Calculations on monoclinic InB3N4 (Cm, No. 8) with MS1 yield an E_form of -0.66 eV/atom.
Calculations on orthorhombic Cd4Hg2SeSTe4 (C222, No. 21) (+1% equibiaxial strain in (001)) with CAM-B3LYP yield a calculated energy gap of 3.09 eV.
With DFT (r2SCAN), we obtain for cubic Cs2LiLuI6 (Fm-3m, No. 225) (remark: doubtful) a harmonic average of the effective mass of holes over crystal directions of 0.908 m_e.
With DFT (r2SCAN), we obtain for orthorhombic La2S2Te (Immm, No. 71) a mean atomic volume of 36.2 Å^3/atom.
With SCAN, we obtain for trigonal AlSiO3 (P-31m, No. 162) (+1% uniaxial strain parallel to [1-100]) (remark: doubtful) a m_e* of 2.52 m_e.
With PBEsol+D3, we obtain for hexagonal CaCuBi (P6_3mc, No. 186) (remark: doubtful: it includes the strain energy of another functional's geometry) an E − E(P63/mmc) of -18.02 meV per atom.
With DFT (r2SCAN), we obtain for cubic Rb2PdH6 (Fm-3m, No. 225) (+1% equibiaxial strain in (001)) (remark: doubtful) a m_e* of 0.70 m_e.
Calculations on monoclinic C6H4BCl3N2Se (C2/m, No. 12) (at p = 3 GPa) with PET-OMAD-S+D3(BJ) (machine-learned potential) yield a mean atomic volume of 11.5 Å^3/atom. Experimentally, C6H4BCl3N2Se (C2/m) at ambient pressure has a volume of 14.43 Å³/atom (296 K, diffraction).
Calculations on monoclinic C7H5IO2 (P2_1, No. 4) (at p = 4.5 GPa) with rMGGAC (remark: doubtful) yield a m_e* of 1.93 m_e.
Calculations on hexagonal TlYbSe2 (P6_3/mmc, No. 194) with DFT (PBEsol) yield a single-crystal elastic constant C33 of 86.98 GPa, a single-crystal elastic constant C44 of 27.06 GPa, a Poisson's ratio (Hill) of 0.266, a speed of sound (longitudinal, polycrystalline) of 3.129 km s⁻¹, a polycrystalline transverse sound velocity of 1.767 km s⁻¹ and a Debye temperature Θ_D from the average sound velocity of 195.3 K.
Calculations on In4GaAs5 (I-4) with DFT (PBEsol) yield a mean atomic volume of 27.0 Å^3/atom.
With DFT (PBEsol), we obtain for monoclinic Cd3Y4Fe2 (P2/m, No. 10) a DOS near E_F (about ±0.2 eV) of 0.890 states/eV per atom, a near-E_F spin polarization of -21.91 % and a largest atomic spin magnetic moment of 1.492 μ_B.
Calculations on triclinic RbKAg2Cl6 (P-1, No. 2) with DFT (r2SCAN) (remark: doubtful: two programs disagree under PBEsol) yield a lattice parameter along the a axis of 4.311 Å and a d_min(K–first shell) of 3.063 Å.
Calculations on Bi2RuAlO6 (R-3) (+1.5% biaxial strain in the (0001) plane) with MACE-MPA-0 (machine-learned potential) yield a mean atomic volume of 12.3 Å^3/atom.
With hybrid DFT (HSE06), we obtain for stannite Cu2CdSnTe4 (+1.2% equibiaxial strain in (110)) a calculated lowest direct bandgap of 0.556 eV.
With hybrid DFT (HSE06), we obtain for tetragonal LaIr2GaSi (I4mm, No. 107) a calculated energy gap of 0.00 eV.
With hybrid DFT (HSE06), we obtain for tetragonal CsK2MnS4 (I-42m, No. 121) a density ρ of 2.462 g/cm³, an average nearest-neighbor distance of 2.552 Å, a lattice parameter along the a axis of 7.782 Å, a lattice constant c of 8.782 Å and an avg. 1NN shell distance (S site) of 2.115 Å.
With DFT (r2SCAN), we obtain for rhombohedral Sc6WO12 (R-3, No. 148) (+1% uniaxial strain parallel to [1-100]) a harmonic average of the effective mass of holes over crystal directions of 1.122 m_e, a strain energy of 0.570 meV per atom and a tension-positive uniaxial stress of 1.817 GPa.
With MACE-MPA-0 (machine-learned potential), we obtain for tetragonal Gd2HfN2S2 (I4/mmm, No. 139) a B_0 of 135 GPa.
Calculations on monoclinic Ca5Cd2 (C2/c, No. 15) with optPBE-vdW yield a DOS near E_F (about ±0.4 eV) of 0.995 states/eV per atom.
Calculations on weberite-type La3NbO7 (Pnma, No. 62) with HISS (remark: doubtful) yield a m_e* of 1.67 m_e.
Calculations on orthorhombic Sr4TaNbN2O6 (Amm2, No. 38) with DFT (PBEsol) yield an E_form of -2.61 eV/atom.
Calculations on monoclinic Al4B2N4AsP (Cm, No. 8) with r²SCAN+D3(BJ)-ATM (remark: without LO-TO splitting) yield a highest Γ-point phonon frequency of 800 cm-1.
With hybrid DFT (HSE06), we obtain for orthorhombic In3Ga2P2As3 (Imm2, No. 44) a calculated lowest direct bandgap of 0.998 eV.
With LAK, we obtain for monoclinic ZnAl2SiN4 (Pm, No. 6) a calculated energy gap of 3.37 eV.
Calculations on cristobalite-type PNO (I2_12_12_1, No. 24) with DFT (PBEsol) yield a polycrystalline transverse sound velocity of 4.434 km s⁻¹ and a Debye temperature Θ_D from the average sound velocity of 620.8 K.
Calculations on cubic Mn4N (Pm-3m, No. 221) with SevenNet-0 (machine-learned potential) yield a mean atomic volume of 10.5 Å^3/atom. When it is measured, the volume is 11.57 Å³/atom (diffraction).
Calculations on monoclinic SnCdSSe (P2/m, No. 10) ((001) in-plane biaxial strain of -2.4%, no out-of-plane cell relaxation) with DFT (PBEsol) yield a strain energy of 13.19 meV per atom and an average in-plane normal stress (+ tensile, − compressive) of -3.842 GPa.
With WC, we obtain for trigonal LaGa2Si2 (P-3m1, No. 164) a DOS near E_F (about ±0.2 eV) of 0.412 states/eV per atom.
With DFT (PBEsol), we obtain for tetragonal VCoGe2 (P4/nmm, No. 129) (+1% equibiaxial strain in (001)) a mean atomic volume of 13.4 Å^3/atom.
With revTPSS, we obtain for hexagonal Pd3InSn2 (P6/mmm, No. 191) (P6/mmm ordering, 30% unlike pairs) (remark: doubtful: it includes the strain energy of another functional's geometry) an E_form of -0.52 eV/atom.
Calculations on orthorhombic AgNaMnTe2 (F222, No. 22) with DFT (r2SCAN) yield a harmonic average of the effective mass of holes over crystal directions of 0.514 m_e and a largest atomic spin magnetic moment of 4.205 μ_B.